Simulation summary

## WTl2Br6 (space group #225)
DFT (PBEsol) results
density of electronic states g(E) within roughly 0.2 eV on either side of the Fermi level: 0.986 states/eV per atom

## Sr2Nb2O7 (space group C2/m)
SCAN+rVV10 results
average volume per atom: 18 Å3/atom
experiment: Sr2Nb2O7 (Cmc21): volume = 13.58 Å³/atom (diffraction)

## BaTiAs2O8 (space group P-3), +3% biaxial strain in the (0001) plane
DFT (PBEsol) results
E_strain: 4.432 meV/atom
mean in-plane stress σ_∥ (positive = tensile): 1.728 GPa

## L12 Pt3Cr, +3% biaxial strain in the (110) plane, other dimensions held
DFT (PBEsol) results
magnetic moment: 0.7 μB/atom
experiment: unstrained Cr0.25Pt0.75 (Pm-3m): saturation moment per atom = 0.63 μB (spontaneous magnetization)

## SrPdPb3 (space group I4mm), on the lattice of SrPdSn3
DFT (PBEsol) results
bulk modulus: 87 GPa

## A7 P (space group R-3m), +1% uniaxial strain along [1-100], other dimensions held
HSE06+D3(BJ) results
density of electronic states g(E) within roughly 0.2 eV on either side of the Fermi level: 0.097 states/eV per atom

## MgNi2AgSc4 (space group #166)
DFT (r2SCAN) results
average volume per atom: 18 Å3/atom

## BiNiAu5 (space group #123)
PET-OMat-S (machine-learned potential) results
elastic stiffness constant C44: 22.64 GPa
Voigt-Reuss-Hill Poisson ratio ν_VRH: 0.398

## AlGaCdSe3Te (space group #1)
MS0 results
formation energy per atom: -0.7 eV atom⁻¹

## LaKSeTe (space group R3m)
DSH results
calculated bandgap energy: 3.0 eV

## CH4N2O (space group P21212), at 1 GPa
rVV10 results
remark: doubtful
a: 3.625 Å
cell parameter along the b axis: 7.196 Å
relative change in volume ΔV/V_0: -5.556 %

## TiSnBr6 (space group #12), on the lattice of SnZrBr6
DFT (LDA) results
calculated bandgap energy: 0.7 eV